1. Cu₂CdSnTe₂S₂ (Fmm2, orthorhombic): DFT-r2SCAN energy of the cheapest swap of two unlike atoms 0.20 eV
2. two-layer pseudowollastonite (calcium metasilicate), (101̄) facet: DFT-r2SCAN semilocal electron affinity 2.26 eV, semilocal ionisation energy 7.71 eV
3. W₃₁Cd (311) surface (Fm3̄m, cubic): DFT-r2SCAN surface energy 3.8 J/m2
4. MgSb₄Se₇ (P3̄m1, trigonal): a fit to the RPA's screening (on r2SCAN's bands) inverse range of the screening 1.19 Å⁻¹
5. calcium pyrovanadate (Ca₂V₂O₇) (P1̄, triclinic): HSEsol formation energy -2.9 eV/atom [lab value: formation enthalpy -3088.6 kJ/mol (298 K)]
6. Eu3SnO (Pm-3m): DFT-r2SCAN bulk modulus 56 GPa
7. Ni₇SnTa₁₆O₄₈ (101) surface (P1̄, triclinic): r2SCAN+U (remark: perhaps lowered by a distortion) surface energy 1.2 J/m2
8. LaOS (Cmce, orthorhombic): DFT-r2SCAN volume 20 Å³/atom [lab value: volume 19.43 Å³/atom (diffraction)]
9. Pb₂Zr₃S₈ (C2/m, monoclinic): DFT-r2SCAN formation energy -1.4 eV/atom
10. CaAu₂Si (110) surface (Cmcm, orthorhombic): DFT-r2SCAN surface energy 0.9 J/m2
11. LaY₃Bi₈Ta₄O₂₈ (P2/m, monoclinic): r2SCANh formation energy -2.4 eV/atom
12. Sc2Te3 (Fddd): derived from HSE06, and from the study of doping limits (r2SCAN+rVV10, against HSE06's band edges) span between the two doping limits 1.57 eV
13. Cd₄SeS₃ (P4̄3m, cubic): DFT-HSE06 bulk modulus in HSE06 57 GPa, shear modulus in HSE06 18 GPa, Young's modulus in HSE06 49 GPa
14. CoTi2O5 (Cmcm): r2SCAN+U energy of a vacancy of O in a face 4.90 eV
15. tetragonal BaTiO3 (P4mm), (210) surface: PET-MAD adsorption energy of whole CH4 by a learned potential, which relaxed the structures -0.38 eV
16. CaZn₂F₆ (P3̄1m, trigonal): r2SCAN+rVV10 magnetic moment 0.0 μB/atom
17. ThHf2N3 (P-3m1), (0001) surface: DFT-r2SCAN work function 3.2 eV
18. VCo₄Be₃ (Im3̄m, cubic): DFT-r2SCAN density 6.98 g/cm³, energy above competing phases 67 meV/atom, cohesive energy 4.56 eV/atom, states at Fermi level 0.41 per eV per atom
19. Ba₃Al₂P₄ (Pnma, orthorhombic): DFT-HSE06 calculated least direct gap 2.02 eV, calculated band gap with spin-orbit coupling 2.01 eV
20. Mg₈ZnN₆ (P1̄, triclinic): DFT-r2SCAN magnetic moment 0.0 μB/atom
21. 3R-niobium disulfide: r2SCAN+D4 volume 20 Å³/atom
22. UZr3N4 (P2/c), neutral N vacancy: DFT-r2SCAN change of the net moment by a vacancy 0.59 μB
23. SrMg3Zn12S16 (I-43m): DFT-r2SCAN magnetic moment 0.0 μB/atom
24. TaNi (Cmcm), (110) surface, no spin: DFT-r2SCAN work function 3.7 eV
25. β-iron tetraphosphide (C2/c, monoclinic), nickel in an interstitial position: the study of a defect in HSE06 (with r2SCAN's lattice and size correction) defect's donor level by HSE06, below the conduction-band bottom 1.39 eV
26. NbMo₃B₄ (Amm2, orthorhombic): DFT-r2SCAN shear modulus 204 GPa, Young's modulus 501 GPa
27. LiSnSe2 (R-3m): DFT-HSE06 formation energy -0.7 eV/atom
28. HfZr4O (C2/c), (21-1) surface: r2SCAN+rVV10 surface energy 2.2 J/m2
29. HfTi3O8 (P-1), (-112) surface: DFT-r2SCAN surface energy 1.1 J/m2
30. hcp lutetium, no spin: r2SCAN+rVV10 volume 28 Å³/atom [lab value: Lu (P63/mmc): volume 29.50 Å³/atom (diffraction)]
31. PbZrO₄ (I4₁/a, tetragonal): r2SCAN+rVV10 density 8.32 g/cm³, energy above competing phases 38 meV/atom, cohesive energy 5.79 eV/atom
32. forsterite (Mg2SiO4) (Pnma), Mg on Si's site: r2SCAN, against HSE06's band edges defect's donor level, below the conduction-band bottom 6.24 eV, defect's deepest level, from the nearer band edge 3.25 eV